First-principles data

1. hexagonal SnMn (space group #191): PBEsol net magnetization 1.06 μ_B/atom
2. trigonal Pt3HfS8 (space group #164), biaxially strained by +1.5% in the (0001) plane: r²SCAN+D3(BJ) atomic volume 19.7 Å^3/atom
3. rhombohedral Pd2MgSr (space group #166): HISS (remark: without LO-TO splitting) highest-frequency Γ mode without LO–TO splitting 267 cm-1
4. triclinic In2HgCdF10 (space group #2): PBEsol calculated density 5.437 g/cc, mean nearest-neighbour (NN) spacing 2.080 Å, a 5.393 Å, lattice parameter b 5.888 Å, unit-cell parameter c 7.954 Å, average distance from the Cd site to its 6 nearest neighbors 2.219 Å
5. Ra2LaSbO6 (space group R-3): PBEsol a 6.150 Å, unit-cell parameter c 15.02 Å, calculated density 8.187 g/cc, mean nearest-neighbour (NN) spacing 2.230 Å, minimum distance from Ra to its nearest neighbors 2.952 Å, maximum distance from Ra to its first-shell neighbors 3.207 Å
6. trigonal Zn6S3Se2Te (space group #156): PBEsol (remark: without LO-TO splitting) highest-frequency Γ mode without LO–TO splitting 327 cm-1
7. Ta4TeSe7 (space group P3m1): rVV10 N(E) within ~0.4 eV of EF 0.535 states/eV per atom, isotropic shear modulus μ (Hill approximation) 25.11 GPa, E_VRH 62.29 GPa, highest Gamma-point phonon wavenumber of the calculated cell 244.3 cm-1, Poisson's ratio (Voigt–Reuss–Hill average) 0.240
8. TaNbCN (space group P-6m2): SevenNet-0 (machine-learned potential) elastic tensor component C44 88.45 GPa, Poisson's ratio (Voigt–Reuss–Hill average) 0.311, longitudinal sound velocity vl (polycrystalline) 6.357 km/s, polycrystalline shear wave velocity 3.328 km/s, Debye temperature from elastic constants 492.1 K
9. tetragonal Al2ZnY3 (space group #123), with the lattice vectors of Sc3ZnAl2: r2SCAN ρλ product along [001] 28.63 10⁻¹⁶ Ω m²
10. tetragonal ZrHf2Mg (space group #99): r²SCAN-L formation energy per atom 0.02 eV per atom
11. tetragonal AlMn3Cr2 (space group #123), biaxially strained by -1.5% in the (001) plane: MACE-MPA-0 (machine-learned potential) strain energy per atom 4.976 meV per atom, average of the two in-plane principal stresses (tension taken as positive) -4.505 GPa
12. TiRuRhIn (space group F-43m): revTPSS N(E) within ~0.2 eV of EF 0.145 states/eV per atom
13. Cu2CdSiS2Te2 (space group C2): r2SCAN atomic volume 23.2 Å^3/atom
14. cubic In2Ag (space group #225): LDA atomic volume 22.5 Å^3/atom [measured: In2Ag (I4/mcm): volume = 22.17 Å³/atom (diffraction)]
15. TiAu3 (space group Fmmm): HSE03 atomic volume 17.0 Å^3/atom
16. monoclinic hafnium trisulfide (space group #11), +1.8% [100]/[010] shear strain: r²SCANh theoretical direct gap Eg,dir 2.000 eV [measured: HfS3 (monoclinic ZrSe3-type, P21/m): smallest direct gap = 2.3 eV (nanostructure, UV-vis-NIR absorption)]
17. Hf2N (space group I41/amd): PBEsol lowest q = 0 optical phonon frequency ν_opt (minus sign if imaginary) 118.9 cm-1
18. La3CuO6 (space group P2/m): r2SCAN theoretical band-gap energy 1.13 eV
19. orthorhombic ZnCd2Se3 (space group #36): PBEsol formation energy per atom -0.59 eV per atom
20. monoclinic Al2CdGeSbAs3 (space group #8): PET-OMat-S (machine-learned potential) isotropic shear modulus μ (Hill approximation) 29.33 GPa, E_VRH 74.52 GPa, highest Gamma-point phonon wavenumber of the calculated cell 327.8 cm-1, Poisson's ratio (Voigt–Reuss–Hill average) 0.270, longitudinal sound velocity vl (polycrystalline) 4.495 km/s, polycrystalline shear wave velocity 2.522 km/s
21. hexagonal Ti3Y (space group #194), with the lattice vectors of YZr3: HSE06 N(E) within ~0.2 eV of EF 0.977 states/eV per atom
22. HfZr2C3 (space group P3m1), -0.8% biaxial strain in the (0001) plane: r2SCAN strain energy per atom 1.613 meV per atom, average of the two in-plane principal stresses (tension taken as positive) -2.007 GPa
23. tetragonal Zn2Hg2CdTe5 (space group #119): r2SCAN formation energy per atom -0.40 eV per atom
24. cubic In2RhPd (space group #225): LDA elastic tensor component C44 77.21 GPa, Poisson's ratio (Voigt–Reuss–Hill average) 0.421